DFT results

Crystal, Space group, Case, Method, Remark, IP [eV], measured
Si2CGe, Pmn21, "(100) surface, 9.9 Å film", DFT-PBEsol, -, 4.90, -
ordered In₀.₅Al₀.₅N, P3m1, "(11-20)-oriented surface, 8.2 Å film", PBEsol+D3, -, 5.29, -
SnGe₂Se₃, P3m1, "(11-20)-oriented surface, 8.0 Å film", rSCAN, -, 4.95, -
ordered Sn₀.₂₅Ge₀.₇₅O, -, sheet, BLYP, doubtful, 5.18, -
cinnabar-type CdTe, -, "(10-10)-oriented surface, 9.1 Å film", PBE+D3, -, 4.89, CdTe (F-43m): ionisation energy 5.8 eV
Nb2Se3, P21/m, "(010) surface, 5.2 Å film", DFT (r2SCAN), -, 4.86, -
lonsdaleite (C), P6₃/mmc, "(10-10)-oriented surface, 13.1 Å film, hydrogen-capped", revPBE, -, 2.81, -
PbS, -, "(001) film, about 15 Å thick", DFT (r2SCAN), -, 4.24, -
zinc-blende ZnSe, -, "(110)-oriented surface, 12.0 Å film", hybrid DFT (HSE06), -, 6.30, "ionisation energy 6.82 eV ((110) face, photothreshold)"
SnRb₂F₆, P-3m1, "(10-10)-oriented surface, 21.4 Å film", PBE0@PBE, -, 9.70, -
Sn2SSe, R-3m, "(11-20) surface, 8.3 Å film", hybrid DFT (HSE06), -, 4.85, -
CdHgSe2, P3m1, "(11-20) surface, 4.3 Å film", DFT-PBEsol, -, 5.67, -
monoclinic ZrO2, P21/c, "(001) surface, 10.6 Å film", HSE06@PBE, -, 8.36, -
LiAlO2, P41212, "(001) surface, 7.9 Å film", LAK, -, 6.66, -
WS₂, P6₃/mmc, "sheet, 5 layers", HSE03, -, 5.37, "WS2 (R3m): ionisation energy 5.74 eV (film, 1 layer)"
RbBiO2, C2/c, "(001) surface, 10.1 Å film", DFT-PBEsol, -, 4.36, -
SbGaSe₂Te, -, sheet, HSE06@PBE, doubtful, 4.55, -
ZrSnS4, P2/m, "sheet, 4 layers", PBE+D3(BJ), -, 6.45, -
wurtzite ZnTe, P63mc, "(10-10) surface, 14.8 Å film", PBE+D3(BJ), -, 5.06, ZnTe (phase not stated): ionisation energy 5.76 eV (photothreshold)
6H-CdI₂, P-3m1, "sheet, 2 layers", r2SCAN+rVV10, -, 6.59, -
AlBN₂, -, "(11-20) film, about 7 Å thick (on the ordered crystal's own axes), with In for the outermost Al", DFT (r2SCAN), -, 4.11, -
AgCl, -, "(110) film, about 10 Å thick, with Cu for the outermost Ag", vdW-DF-cx, -, 5.64, -
epsilon-InSe, P-6m2, "sheet, 1 layer", PBE+D3(BJ), -, 5.99, -
rock-salt BaS, Fm-3m, "(001) surface, 12.9 Å film", DFT (r2SCAN), -, 4.37, "BaS (cubic, Fm-3m): ionisation energy 4.9 eV (298 K, photoelectric threshold)"
ordered InSe₀.₅S₀.₅, R3m, "sheet, 3 layers", DFT (LDA), doubtful, 5.69, -
MgAgAs-type PtTiGe, -, "(110)-oriented surface, 8.4 Å film", optB88-vdW, -, 4.47, -
ZrGeTe4, Cmc21, "sheet, 2 layers", vdW-DF2, -, 4.86, -
rock-salt RbH, -, "(110)-oriented surface, 12.6 Å film", HSE06@PBE, -, 3.86, -
GaAlScN₃, C2/c, "(010)-oriented surface, 9.3 Å film", DFT-PBE, -, 4.16, -
rock-salt CaO, Fm-3m, "(110)-oriented surface, 6.8 Å film", HSE06@PBE, -, 4.96, -
scheelite-type WBaO₄, -, "(001)-oriented surface, 6.5 Å film", HSE06@PBE, -, 8.06, -
Ga2NAs, -, "(11-20) film, about 7 Å thick (on the ordered crystal's own axes), with P for the outermost As", WC, -, 5.09, -